DFT results

When SrSnO3 [C2/c] is calculated with DFT (r2SCAN), the band gap pressure coefficient is 46.7 meV/GPa, the computed ∂E_g/∂(ln V) is -5.18 eV, the computed direct-gap volume deformation potential a_V is -5.39 eV and the inverse volume compressibility is 111 GPa.
We ran DFT (r2SCAN) on KBPO4F [Cc, No. 9] and found that its band gap pressure coefficient is 139 meV/GPa, its computed ∂E_g/∂(ln V) is -5.21 eV, its computed direct-gap volume deformation potential a_V is -5.65 eV and its inverse volume compressibility is 37.6 GPa.
We ran DFT (r2SCAN) on BaHgO2 [P6_322, No. 182] and found that its band gap pressure coefficient is 23.8 meV/GPa, its computed ∂E_g/∂(ln V) is -1.29 eV, its computed direct-gap volume deformation potential a_V is -1.96 eV and its inverse volume compressibility is 54.3 GPa.
When RuAsP [Pmn2_1, No. 31] is calculated with DFT (r2SCAN), the band gap pressure coefficient is 3.7 meV/GPa, the computed ∂E_g/∂(ln V) is -0.66 eV, the computed direct-gap volume deformation potential a_V is -1.34 eV and the inverse volume compressibility is 177 GPa.
When AgZn2InS4 [I-42m, No. 121] is calculated with DFT (r2SCAN), the band gap pressure coefficient is 40.3 meV/GPa, the computed ∂E_g/∂(ln V) is -2.79 eV, the computed direct-gap volume deformation potential a_V is -2.79 eV and the inverse volume compressibility is 69.2 GPa.
When BiAlBr6 [P-1, No. 2] is calculated with r²SCAN+rVV10, the band gap pressure coefficient is 28.1 meV/GPa, the computed ∂E_g/∂(ln V) is -0.35 eV, the computed direct-gap volume deformation potential a_V is -0.35 eV and the inverse volume compressibility is 12.5 GPa.
We ran DFT (r2SCAN) on YAuOSe [P4/nmm, No. 129] and found that its band gap pressure coefficient is 24.8 meV/GPa, its computed ∂E_g/∂(ln V) is -2.15 eV, its computed direct-gap volume deformation potential a_V is -2.15 eV and its inverse volume compressibility is 86.5 GPa.
We ran DFT (r2SCAN) on LaRhO3 [Pnma, No. 62] and found that its band gap pressure coefficient is 10.6 meV/GPa, its computed ∂E_g/∂(ln V) is -2.01 eV, its computed direct-gap volume deformation potential a_V is -2.01 eV and its inverse volume compressibility is 191 GPa.
We ran r²SCAN+rVV10 on Bi2CuF12 [P-1, No. 2] and found that its band gap pressure coefficient is -29.1 meV/GPa, its computed ∂E_g/∂(ln V) is 0.82 eV, its computed direct-gap volume deformation potential a_V is 0.84 eV, its d ln μ/d ln V of the magnetic moment μ is -0.14 and its inverse volume compressibility is 28.3 GPa.
When Ca3GeSi2O9 [P-1, No. 2] is calculated with DFT (r2SCAN), the band gap pressure coefficient is 35.7 meV/GPa, the computed ∂E_g/∂(ln V) is -3.36 eV, the computed direct-gap volume deformation potential a_V is -3.90 eV and the inverse volume compressibility is 94.1 GPa.
We ran r²SCAN+U on CuCr2(P2O7)2 [P2_1/c, No. 14] and found that its band gap pressure coefficient is 37.3 meV/GPa, its computed ∂E_g/∂(ln V) is -2.52 eV, its computed direct-gap volume deformation potential a_V is -2.55 eV, its d ln μ/d ln V of the magnetic moment μ is 0.01 and its inverse volume compressibility is 67.7 GPa.
We ran r²SCAN+rVV10 on C22H32NiO4P2S4 [P-1, No. 2] and found that its band gap pressure coefficient is 34.8 meV/GPa, its computed ∂E_g/∂(ln V) is -0.31 eV, its computed direct-gap volume deformation potential a_V is -0.29 eV and its inverse volume compressibility is 8.8 GPa.
When LuSI [Pmmn] is calculated with r²SCAN+rVV10, the band gap pressure coefficient is -164 meV/GPa, the computed ∂E_g/∂(ln V) is 2.66 eV, the computed direct-gap volume deformation potential a_V is 2.66 eV and the inverse volume compressibility is 16.2 GPa.
When CsCe2Cl6 [P-31m] is calculated with r²SCAN+U, the band gap pressure coefficient is 9.3 meV/GPa, the computed ∂E_g/∂(ln V) is -0.08 eV, the computed direct-gap volume deformation potential a_V is -0.30 eV, the d ln μ/d ln V of the magnetic moment μ is 0.00 and the inverse volume compressibility is 8.2 GPa.
We ran DFT (r2SCAN) on AlP3O9 [Cc] and found that its band gap pressure coefficient is 49.9 meV/GPa, its computed ∂E_g/∂(ln V) is -3.70 eV and its inverse volume compressibility is 74.2 GPa.
We ran r²SCAN+rVV10 on C2H12GaN2O11P3 [Cc, No. 9] and found that its band gap pressure coefficient is 125 meV/GPa, its computed ∂E_g/∂(ln V) is -5.26 eV, its computed direct-gap volume deformation potential a_V is -5.35 eV and its inverse volume compressibility is 42.0 GPa.
We ran DFT (r2SCAN) on RhAsSe [P2_13, No. 198] and found that its band gap pressure coefficient is 20.6 meV/GPa, its computed ∂E_g/∂(ln V) is -2.94 eV, its computed direct-gap volume deformation potential a_V is -2.07 eV and its inverse volume compressibility is 143 GPa.
When C4H14CaN2O7 [P-1, No. 2] is calculated with r²SCAN+rVV10, the band gap pressure coefficient is 142 meV/GPa, the computed ∂E_g/∂(ln V) is -2.18 eV, the computed direct-gap volume deformation potential a_V is -1.41 eV and the inverse volume compressibility is 15.3 GPa.
When Ba2YAlTe5 [Cmc21] is calculated with r²SCAN+rVV10, the band gap pressure coefficient is -114 meV/GPa, the computed ∂E_g/∂(ln V) is 3.63 eV, the computed direct-gap volume deformation potential a_V is 1.76 eV and the inverse volume compressibility is 31.8 GPa.
When Ag2CuFeO4 [P2/m, No. 10] is calculated with r²SCAN+U, the band gap pressure coefficient is -4.8 meV/GPa, the computed ∂E_g/∂(ln V) is 0.69 eV, the computed direct-gap volume deformation potential a_V is 0.54 eV, the d ln μ/d ln V of the magnetic moment μ is 0.08 and the inverse volume compressibility is 143 GPa.
We ran DFT (r2SCAN) on Sr3DyRhO6 [R-3c, No. 167] (remark: 4f levels left out) and found that its band gap pressure coefficient is 14.4 meV/GPa, its computed ∂E_g/∂(ln V) is -1.70 eV, its computed direct-gap volume deformation potential a_V is -1.88 eV and its inverse volume compressibility is 118 GPa.
Experiment gives MgCr2O4 (Fd-3m) a bulk modulus of 182.5 GPa (normal spinel, literature compression study). When MgCr2O4 [Fd-3m] is calculated with r²SCAN+U, the band gap pressure coefficient is 6.9 meV/GPa, the computed ∂E_g/∂(ln V) is -1.29 eV, the computed direct-gap volume deformation potential a_V is -1.29 eV, the d ln μ/d ln V of the magnetic moment μ is 0.20 and the inverse volume compressibility is 187 GPa.
When CsAs4F13 [I-4, No. 82] is calculated with DFT (r2SCAN), the band gap pressure coefficient is -30.8 meV/GPa, the computed ∂E_g/∂(ln V) is 0.47 eV, the computed direct-gap volume deformation potential a_V is 0.33 eV and the inverse volume compressibility is 15.3 GPa.
We ran r²SCAN+rVV10 on Ba3CaTe4 [P2/c] and found that its band gap pressure coefficient is -63.8 meV/GPa, its computed ∂E_g/∂(ln V) is 2.18 eV, its computed direct-gap volume deformation potential a_V is 2.18 eV and its inverse volume compressibility is 34.2 GPa.